Computed values

TASK gives PbHgKCs [Ama2, no. 40] an electron effective mass of 0.76 m0. TASK predicts that PbSnSeTe [P4mm] has a calculated band gap of 0.50 eV. r²SCAN gives ZnTaNi2 [P4/mmm] a density of states N(E) averaged over approximately EF ± 0.2 eV of 0.580 states/eV per atom, a ⟨vF⟩ of 4.315 10⁵ m/s, a GH of 72.99 GPa, a Young's modulus (Voigt–Reuss–Hill average) of 194.3 GPa, an elastic stiffness c11 of 265.2 GPa and an elastic stiffness c12 of 154.0 GPa. MACE-MPA-0 (machine-learned potential) gives Na2Li2SrP2 [R-3m] a ΔHf of -0.68 eV per atom. DD-r²SCANH gives C4H11NO2 [P2_1/c, no. 14] (3 GPa) a calculated minimum direct band gap of 9.274 eV. r²SCAN predicts that ZnCu3Ni4 [I4/mmm, no. 139] ((100) biaxial strain, ε = -2.4%) has an atomic volume of 10.7 Å³/atom. PET-OMat-S (machine-learned potential) gives In4Y [P2_1/m, no. 11] a ΔHf of -0.30 eV per atom. MACE-MPA-0 (machine-learned potential) gives Pb2Ba2As2O [I4/mmm, no. 139] a ΔHf of -0.95 eV per atom. HSE gives Co4NiGe2 [R-3m, no. 166] ((0001) biaxial strain, ε = +1.5%) a total magnetic moment per atom of 0.94 μ_B/atom. GGA-PBEsol predicts that ordered AlP0.2As0.6Sb0.2 [Imm2, no. 44] (at the lattice parameters of Ga5PAs3Sb) (remark: doubtful) has a hole conductivity effective mass (directional harmonic mean) of 0.264 m0. v2-sregTM predicts that ordered YHf1.5Zr0.5Rh3 [I4mm, no. 107] has a density of states N(E) averaged over approximately EF ± 0.4 eV of 0.755 states/eV per atom. r²SCAN predicts that Ta5Ti2 [R-3m, no. 166] (uniaxial strain ∥ [11-20]: +2%) has a density of states N(E) averaged over approximately EF ± 0.2 eV of 1.587 states/eV per atom, an E_strained − E_unstrained of 2.472 meV/atom and a stress along the uniaxial loading direction (positive for tension) of 2.374 GPa. PET-OMat-S (machine-learned potential) gives Fe7Ni [Cmmm] (remark: without LO-TO splitting) a top zone-centre optical mode of 305 cm-1. r²SCAN predicts that ZrNbSi2 [P-6m2] (at 5 GPa) has a calculated band gap of 0.00 eV. r²SCAN-L gives GaMnPd2 [Fm-3m, no. 225] a total magnetic moment per atom of 1.05 μ_B/atom. GGA-PBEsol gives Cd2ZnC10N4O8H14Cl4 [P-1, no. 2] a lowest optical phonon frequency at Γ (imaginary shown as negative) of 44.62 cm-1. r²SCAN+rVV10 predicts that Ag2PbC2O6 [P-3, no. 147] (at the lattice parameters of CaAg2C2O6) has an electron effective mass of 1.25 m0. r²SCAN gives In2B2N3As [Imm2, no. 44] an atomic volume of 13.3 Å³/atom. DFT-LDA predicts that YNaK2Cl6 [R-3, no. 148] ((0001) biaxial strain, ε = -1.5%) has a calculated minimum direct band gap of 5.174 eV. r²SCAN predicts that Al5N2As2Sb [Cm] has a ΔHf of -0.59 eV per atom. r²SCAN predicts that CsKGe2H6 [Pm] has a hole conductivity effective mass (directional harmonic mean) of 1.112 m0, a GH of 6.24 GPa, a Young's modulus (Voigt–Reuss–Hill average) of 15.80 GPa, a VRH Poisson's ratio of 0.267 and a polycrystalline longitudinal sound velocity of 2.673 km s⁻¹. r²SCAN predicts that Sc2YSiC [P4/mmm, no. 123] has an elastic stiffness c33 of 228.0 GPa, an elastic stiffness c44 of 65.23 GPa, a VRH Poisson's ratio of 0.186, a polycrystalline longitudinal sound velocity of 7.457 km s⁻¹, an isotropic aggregate VS of 4.630 km s⁻¹ and a Debye temperature derived from elastic moduli of 570.3 K. GGA-PBEsol predicts that Ga3Cd2ZnV [C2/m, no. 12] has a ΔHf of -0.02 eV per atom. vdW-DF2 gives P [R-3m] (+1.2% uniaxial strain along [0001]) a calculated band gap of 2.64 eV. When unstrained P (black phosphorus (orthorhombic), Cmce) is measured, the band gap is 0.33 eV (4.4 K, scanning tunneling spectroscopy).